{"formula": "tetragonal ZnGeSi2N4", "sg": "I-4", "xc": "GGA-PBE", "volume [Å³ per atom]": 11.5}
{"formula": "monoclinic WNbS4", "sg": "Cm", "case": "biaxially strained by -2.4% in the (100) plane", "xc": "PBE+D3(BJ)", "volume [Å³ per atom]": 17.0}
{"formula": "GeSiCSn", "sg": "P3m1", "xc": "r²SCAN", "volume [Å³ per atom]": 18.5}
{"formula": "rhombohedral VHfO4", "sg": "R-3m", "xc": "r²SCAN", "volume [Å³ per atom]": 9.7}
{"formula": "fcc Ir", "sg": "Fm-3m", "xc": "GGA-PBEsol", "volume [Å³ per atom]": 14.0, "experiment": "volume 14.15 Å³/atom (diffraction)"}
{"formula": "HfSSe", "sg": "P3m1", "case": "+1.5% uniaxial strain along [1-100]", "xc": "LDA", "volume [Å³ per atom]": 22.1}
{"formula": "tetragonal Ti2HfBa3O9", "sg": "P4/mmm", "case": "+2% [001] uniaxial strain", "xc": "MACE-MPA-0 (machine-learned potential)", "volume [Å³ per atom]": 13.9}
{"formula": "trigonal NiRu2", "sg": "P-3m1", "xc": "LDA", "volume [Å³ per atom]": 12.3}
{"formula": "FeAsS", "sg": "P21/c", "case": "-2% biaxial strain in the (100) plane", "xc": "PET-MAD-S 1.6 (machine-learned potential)", "volume [Å³ per atom]": 13.8, "experiment": "unstrained FeAsS (P21/c): volume 14.62 Å³/atom (diffraction)"}
{"formula": "tetragonal ZrHf3Ba4O10S2", "sg": "P4mm", "case": "biaxially strained by +2% in the (001) plane", "xc": "MACE-MPA-0 (machine-learned potential)", "volume [Å³ per atom]": 17.2}
{"formula": "trigonal Cd6S5Se", "sg": "P3m1", "xc": "MACE-MPA-0 (machine-learned potential)", "volume [Å³ per atom]": 26.9}
{"formula": "ReSSe", "sg": "R3m", "xc": "optB88-vdW", "volume [Å³ per atom]": 19.4}
{"formula": "zinc-blende GaAs", "sg": "F-43m", "xc": "GFN1-xTB (tight binding)", "volume [Å³ per atom]": 24.1, "experiment": "volume 22.59 Å³/atom (diffraction)"}
{"formula": "hexagonal MoPF", "sg": "P-6m2", "xc": "PBE+D3(BJ)", "volume [Å³ per atom]": 14.5}
{"formula": "tetragonal AgNaO", "sg": "I4/mmm", "xc": "LDA", "volume [Å³ per atom]": 16.0, "experiment": "volume 17.43 Å³/atom (diffraction)"}
{"formula": "BaSrZr2O6", "sg": "P4/mmm", "case": "-2% biaxial strain in the (001) plane", "xc": "rigid-ion Morse (force field)", "volume [Å³ per atom]": 14.1}
{"formula": "Sn2CSi", "sg": "P3m1", "case": "+1.2% uniaxial strain along [0001]", "xc": "PET-OMat-S (machine-learned potential)", "volume [Å³ per atom]": 22.2}
{"formula": "orthorhombic ZnCd3Te2Se2", "sg": "Cmm2", "xc": "GGA-PBE", "volume [Å³ per atom]": 31.2}
{"formula": "orthorhombic TaRuSn2O6", "sg": "Pmm2", "xc": "GGA-PBEsol", "volume [Å³ per atom]": 12.8}
{"formula": "Al3PAs2", "sg": "P3m1", "xc": "GGA-PBE", "volume [Å³ per atom]": 22.7}
{"formula": "hexagonal Hf2S", "sg": "P63/mmc", "xc": "LDA", "volume [Å³ per atom]": 18.4}
{"formula": "rutile TiO2", "sg": "P42/mnm", "case": "+0.75% biaxial strain in the (001) plane", "xc": "Buckingham (force field)", "volume [Å³ per atom]": 10.2, "experiment": "unstrained TiO2 (P42/mnm): volume 10.39 Å³/atom (diffraction)"}
{"formula": "t-HfO2", "xc": "MACE-MPA-0 (machine-learned potential)", "volume [Å³ per atom]": 11.3, "experiment": "HfO2 (P21/c): volume 11.53 Å³/atom (diffraction)"}
{"formula": "orthorhombic Sn4Cu", "sg": "Ccce", "case": "biaxially strained by +2% in the (001) plane", "xc": "GGA-PBE", "volume [Å³ per atom]": 25.1}